DFT results

r2SCAN run on La6Al2N in Fm-3m (remark: metallic, and in good metals electrons carry most of the heat) finished: ratio of bulk to shear moduli (K/G) = 1.99, compressional wave velocity = 3.48 km s⁻¹, shear wave velocity = 1.91 km s⁻¹, mean sound velocity vm = 2.13 km s⁻¹, Debye temperature = 207 K, κ_min = 0.43 W m⁻¹ K⁻¹
r2SCAN run on HfTa₅Nb₆ in Immm (remark: metallic, and in good metals electrons carry most of the heat) finished: ratio of bulk to shear moduli (K/G) = 4.05, compressional wave velocity = 4.35 km s⁻¹, shear wave velocity = 1.87 km s⁻¹, mean sound velocity vm = 2.12 km s⁻¹, Debye temperature = 239 K, κ_min = 0.65 W m⁻¹ K⁻¹
r2SCAN run on Ca2InSn3 in Cmmm (remark: metallic, and in good metals electrons carry most of the heat) finished: ratio of bulk to shear moduli (K/G) = 1.93, compressional wave velocity = 3.63 km s⁻¹, shear wave velocity = 2.01 km s⁻¹, mean sound velocity vm = 2.24 km s⁻¹, Debye temperature = 222 K, κ_min = 0.47 W m⁻¹ K⁻¹
r2SCAN+U run on lithium hexafluoromanganate(IV) in P-3m1 finished: ratio of bulk to shear moduli (K/G) = 1.58, compressional wave velocity = 5.48 km s⁻¹, shear wave velocity = 3.21 km s⁻¹, mean sound velocity vm = 3.56 km s⁻¹, Debye temperature = 491 K, κ_min = 1.4 W m⁻¹ K⁻¹
r2SCAN run on TiVGeC in P6₃mc (remark: metallic, and in good metals electrons carry most of the heat) finished: ratio of bulk to shear moduli (K/G) = 1.59, compressional wave velocity = 7.33 km s⁻¹, shear wave velocity = 4.29 km s⁻¹, mean sound velocity vm = 4.75 km s⁻¹, Debye temperature = 610 K, κ_min = 1.6 W m⁻¹ K⁻¹
r2SCAN run on Na₂C₃O₂ in C2/c finished: ratio of bulk to shear moduli (K/G) = 2.25, compressional wave velocity = 5.43 km s⁻¹, shear wave velocity = 2.87 km s⁻¹, mean sound velocity vm = 3.21 km s⁻¹, Debye temperature = 403 K, κ_min = 1.1 W m⁻¹ K⁻¹
r2SCAN run on Zr3Cr2Ga6 in Pmmn (remark: metallic, and in good metals electrons carry most of the heat) finished: ratio of bulk to shear moduli (K/G) = 1.47, compressional wave velocity = 5.40 km s⁻¹, shear wave velocity = 3.22 km s⁻¹, mean sound velocity vm = 3.57 km s⁻¹, Debye temperature = 412 K, κ_min = 0.99 W m⁻¹ K⁻¹
r2SCAN+U run on samarium ferroborate in R32 finished: ratio of bulk to shear moduli (K/G) = 3.15, compressional wave velocity = 7.52 km s⁻¹, shear wave velocity = 3.55 km s⁻¹, mean sound velocity vm = 4.00 km s⁻¹, Debye temperature = 550 K, κ_min = 1.7 W m⁻¹ K⁻¹
r2SCAN run on Ca₂AuZn₄Ga₃ in P-4m2 (remark: metallic, and in good metals electrons carry most of the heat) finished: ratio of bulk to shear moduli (K/G) = 2.65, compressional wave velocity = 3.98 km s⁻¹, shear wave velocity = 1.99 km s⁻¹, mean sound velocity vm = 2.24 km s⁻¹, Debye temperature = 249 K, κ_min = 0.62 W m⁻¹ K⁻¹
r2SCAN run on perovskite copper selenite in Pnma finished: ratio of bulk to shear moduli (K/G) = 1.42, compressional wave velocity = 4.51 km s⁻¹, shear wave velocity = 2.72 km s⁻¹, mean sound velocity vm = 3.00 km s⁻¹, Debye temperature = 393 K, κ_min = 1.1 W m⁻¹ K⁻¹
r2SCAN run on Ti₄SnBiN₂ in P-6m2 (remark: metallic, and in good metals electrons carry most of the heat) finished: ratio of bulk to shear moduli (K/G) = 2.05, compressional wave velocity = 5.53 km s⁻¹, shear wave velocity = 3.01 km s⁻¹, mean sound velocity vm = 3.35 km s⁻¹, Debye temperature = 405 K, κ_min = 1.1 W m⁻¹ K⁻¹
r2SCAN run on Cu₄SiP₁₀ in R3m (remark: metallic, and in good metals electrons carry most of the heat) finished: ratio of bulk to shear moduli (K/G) = 1.35, compressional wave velocity = 6.59 km s⁻¹, shear wave velocity = 4.03 km s⁻¹, mean sound velocity vm = 4.44 km s⁻¹, Debye temperature = 518 K, κ_min = 1.2 W m⁻¹ K⁻¹
r2SCAN run on Mn2Co2RhPtAl2 in P-4m2 (remark: metallic, and in good metals electrons carry most of the heat) finished: ratio of bulk to shear moduli (K/G) = 2.02, compressional wave velocity = 5.69 km s⁻¹, shear wave velocity = 3.11 km s⁻¹, mean sound velocity vm = 3.47 km s⁻¹, Debye temperature = 440 K, κ_min = 1.2 W m⁻¹ K⁻¹
r2SCAN run on SnO(SO₄) in C2/c finished: ratio of bulk to shear moduli (K/G) = 2.08, compressional wave velocity = 5.15 km s⁻¹, shear wave velocity = 2.79 km s⁻¹, mean sound velocity vm = 3.11 km s⁻¹, Debye temperature = 392 K, κ_min = 1.1 W m⁻¹ K⁻¹
r2SCAN+rVV10 run on SrCaSb in I4/mmm finished: ratio of bulk to shear moduli (K/G) = 1.29, compressional wave velocity = 4.28 km s⁻¹, shear wave velocity = 2.64 km s⁻¹, mean sound velocity vm = 2.91 km s⁻¹, Debye temperature = 268 K, κ_min = 0.51 W m⁻¹ K⁻¹
r2SCAN run on YPt₃Ga₂ in P6₃/mmc (remark: metallic, and in good metals electrons carry most of the heat) finished: ratio of bulk to shear moduli (K/G) = 2.55, compressional wave velocity = 4.22 km s⁻¹, shear wave velocity = 2.14 km s⁻¹, mean sound velocity vm = 2.40 km s⁻¹, Debye temperature = 277 K, κ_min = 0.71 W m⁻¹ K⁻¹
r2SCAN+rVV10 run on SnSiP in Cmcm (remark: metallic, and in good metals electrons carry most of the heat) finished: ratio of bulk to shear moduli (K/G) = 2.04, compressional wave velocity = 4.75 km s⁻¹, shear wave velocity = 2.59 km s⁻¹, mean sound velocity vm = 2.88 km s⁻¹, Debye temperature = 303 K, κ_min = 0.69 W m⁻¹ K⁻¹
r2SCAN run on Al in R-3m (remark: metallic, and in good metals electrons carry most of the heat) finished: ratio of bulk to shear moduli (K/G) = 2.63, compressional wave velocity = 6.97 km s⁻¹, shear wave velocity = 3.50 km s⁻¹, mean sound velocity vm = 3.92 km s⁻¹, Debye temperature = 463 K, κ_min = 1.2 W m⁻¹ K⁻¹; vs measured: Al (Fm-3m): mean speed of sound = 3.42 km/s (Debye average of CRC Handbook measured speeds), Debye temperature = 385 K (calorimetric, fit at T near theta/2); Al (phase not stated): longitudinal speed of sound = 6.42 km/s (bulk (plate) velocity), transverse speed of sound = 3.04 km/s (298 K, orientation average)
r2SCAN run on RhSb in Pnma (remark: metallic, and in good metals electrons carry most of the heat) finished: ratio of bulk to shear moduli (K/G) = 2.31, compressional wave velocity = 4.81 km s⁻¹, shear wave velocity = 2.52 km s⁻¹, mean sound velocity vm = 2.82 km s⁻¹, Debye temperature = 317 K, κ_min = 0.78 W m⁻¹ K⁻¹
r2SCAN run on BaAu₆Ge₂ in P4/mmm (remark: metallic, and in good metals electrons carry most of the heat) finished: ratio of bulk to shear moduli (K/G) = 3.39, compressional wave velocity = 2.92 km s⁻¹, shear wave velocity = 1.34 km s⁻¹, mean sound velocity vm = 1.52 km s⁻¹, Debye temperature = 165 K, κ_min = 0.42 W m⁻¹ K⁻¹
r2SCAN run on ScMoFe in Imma (remark: metallic, and in good metals electrons carry most of the heat) finished: ratio of bulk to shear moduli (K/G) = 2.36, compressional wave velocity = 5.53 km s⁻¹, shear wave velocity = 2.88 km s⁻¹, mean sound velocity vm = 3.22 km s⁻¹, Debye temperature = 377 K, κ_min = 0.97 W m⁻¹ K⁻¹
r2SCAN run on Sc₂Pt₂Ga in Immm (remark: metallic, and in good metals electrons carry most of the heat) finished: ratio of bulk to shear moduli (K/G) = 3.18, compressional wave velocity = 4.46 km s⁻¹, shear wave velocity = 2.10 km s⁻¹, mean sound velocity vm = 2.36 km s⁻¹, Debye temperature = 268 K, κ_min = 0.70 W m⁻¹ K⁻¹
r2SCAN run on ThIrGa in P-62m (remark: metallic, and in good metals electrons carry most of the heat) finished: ratio of bulk to shear moduli (K/G) = 2.90, compressional wave velocity = 3.93 km s⁻¹, shear wave velocity = 1.91 km s⁻¹, mean sound velocity vm = 2.15 km s⁻¹, Debye temperature = 233 K, κ_min = 0.57 W m⁻¹ K⁻¹
r2SCAN+rVV10 run on C6H8AgIN2 in P-1 finished: ratio of bulk to shear moduli (K/G) = 3.08, compressional wave velocity = 2.59 km s⁻¹, shear wave velocity = 1.23 km s⁻¹, mean sound velocity vm = 1.39 km s⁻¹, Debye temperature = 183 K, κ_min = 0.55 W m⁻¹ K⁻¹